Crystal; Space group; experiment; Theory; Average volume per atom [Å3/atom]
Sc8Te11Se; C2; -; r²SCAN; 29.9
zirconium platinum germanide (ZrPtGe); P63mc; ZrPtGe (Pnma): volume 16.91 Å³/atom (295 K, diffraction); r2SCAN+SOC; 17.9